Formula & Symmetry & Case & Theory & Incompressibility [GPa] & expt. \\
\hline
InGaAlP3 & P3m1 & - & SevenNet-0 (machine-learned potential) & 71 & - \\
ordered Si$_{0.5}$Ge$_{0.5}$ & P6$_{3}$/mmc & - & DFT-PBE & 71 & - \\
Sn$_{3}$Se$_{2}$Te & P-3m1 & - & SevenNet-0 (machine-learned potential) & 40 & - \\
Cu3Au-type InPt$_{3}$ & - & - & MACE-MPA-0 (machine-learned potential) & 189 & - \\
TaZr2P3 & I4/mmm & - & DFT-PBEsol & 162 & - \\
SnPbTi$_{2}$O$_{6}$ & P4mm & - & DFT-PBE & 62 & - \\
CrMoN$_{2}$ & P-3m1 & P-3m1 configuration, 12% heteroatomic pairs & MACE-MPA-0 (machine-learned potential) & 361 & - \\
TiSSe & P-3m1 & at 2 GPa & rev-vdW-DF2 & 55 & - \\
BC8 Si & - & - & vdW-DF2 & 67 & bulk modulus = 117 GPa (Si-III (bc8), pressure derivative fixed at 5, compression) \\
KPb$_{2}$ & Fd-3m & - & DFT-PBEsol & 25 & - \\
TiIrRu$_{2}$Si$_{4}$ & Pm & - & SevenNet-l3i5 (machine-learned potential) & 193 & - \\
TiCoAgAl & P4mm & - & DFT-PBEsol & 145 & - \\
ordered W$_{0.5}$Mo$_{0.5}$Al$_{5}$ & P312 & - & EAM (force field) & 69 & - \\
Na5AuSb2 & R-3m & - & MACE-MPA-0 (machine-learned potential) & 24 & - \\
B2 ScAl & - & - & optB88-vdW & 76 & - \\
TaVSe$_{5}$ & Pm & - & MACE-MPA-0 (machine-learned potential) & 8 & - \\
AuAg & P-6m2 & - & DFT (LDA) & 159 & - \\
Ba2TiPbO6 & Amm2 & - & MACE-MPA-0 (machine-learned potential) & 84 & - \\
Au4InAg & R3 & - & PET-OMAD-S (machine-learned potential) & 137 & - \\
TaSiC$_{2}$ & R3m & - & PET-MAD-S 1.6 (machine-learned potential) & 207 & - \\
hcp Fe & - & - & EAM (force field) & 102 & Fe (Im-3m): bulk modulus = 168 GPa \\
YScSi2O7 & C2/m & C2 order with 67% unlike pairs & MACE-MPA-0 (machine-learned potential) & 140 & - \\
HfGeO$_{4}$ & C2/m & - & SevenNet-0+D3(BJ) (machine-learned potential) & 146 & HfGeO4 (I41/a): bulk modulus = 242 GPa \\
Pt$_{3}$IrGeSi$_{3}$ & Pm & - & MACE-MPA-0 (machine-learned potential) & 196 & - \\